{"formula": "hcp Nb", "sg": "P63/mmc", "expt.": "Nb (Im-3m): volume 17.98 Å³/atom (diffraction)", "xc": "PET-OMAD-S (machine-learned potential)", "V/N [A^3/atom]": 18}
{"formula": "Fe2MgO4", "sg": "I41/amd", "case": "biaxially strained by +0.8% in the (100) plane", "expt.": "unstrained Fe2MgO4 (P4122): volume 9.98 Å³/atom (diffraction)", "xc": "GGA-PBEsol", "V/N [A^3/atom]": 11}
{"formula": "N2NbZr", "sg": "P-1", "xc": "SevenNet-0 (machine-learned potential)", "V/N [A^3/atom]": 12}
{"formula": "ordered W0.25Mo0.75S0.25Se1.75", "sg": "P3m1", "xc": "GFN1-xTB (tight binding)", "V/N [A^3/atom]": 19}
{"formula": "Ag3AsLi3P", "sg": "P3m1", "case": "pressure: 5 GPa", "xc": "GGA-PBEsol", "V/N [A^3/atom]": 15}
{"formula": "CWZr", "sg": "P3m1", "case": "biaxially strained by -2.25% in the (11-20) plane", "xc": "GGA-PBE", "V/N [A^3/atom]": 14}
{"formula": "ScPb2SbO6", "sg": "P4/mmm", "case": "at 4 GPa", "xc": "MACE-MPA-0 (machine-learned potential)", "V/N [A^3/atom]": 13}
{"formula": "ordered Mg0.375Cd0.375Zn0.25S", "sg": "C2/m", "xc": "PET-OMat-S (machine-learned potential)", "V/N [A^3/atom]": 19}
{"formula": "La2Ru3Fe3Si4", "sg": "P2/m", "xc": "MACE-MPA-0 (machine-learned potential)", "V/N [A^3/atom]": 16}
{"formula": "C2N2S2Sr", "sg": "C2/c", "case": "biaxially strained by -3% in the (001) plane", "expt.": "unstrained C2N2S2Sr (C2/c): volume 19.12 Å³/atom (diffraction)", "xc": "GGA-PBEsol", "V/N [A^3/atom]": 18}
{"formula": "antifluorite Mg2Sn", "sg": "Fm-3m", "case": "pressure: 6 GPa", "expt.": "Mg2Sn (Fm-3m) at ambient pressure: volume 25.73 Å³/atom (diffraction)", "xc": "r2SCAN meta-GGA", "V/N [A^3/atom]": 23}
{"formula": "ordered ZnTe0.25Se0.75", "sg": "P-43m", "xc": "Stillinger-Weber (force field)", "V/N [A^3/atom]": 24}
{"formula": "Cl9K3Sb2", "sg": "P321", "case": "biaxially strained by -3% in the (0001) plane", "xc": "r2SCAN meta-GGA", "V/N [A^3/atom]": 31}
{"formula": "ordered Ge0.5Si0.5O2", "sg": "Cmmm", "xc": "MACE-MPA-0 (machine-learned potential)", "V/N [A^3/atom]": 9}
{"formula": "Al5AsGaPSb4", "sg": "Pm", "case": "biaxially strained by -0.75% in the (100) plane", "xc": "GGA-PBE", "V/N [A^3/atom]": 27}
{"formula": "ordered ZnTe0.75S0.25", "sg": "P-43m", "case": "biaxially strained by -1.6% in the (001) plane", "xc": "PET-OMAD-S (machine-learned potential)", "V/N [A^3/atom]": 25}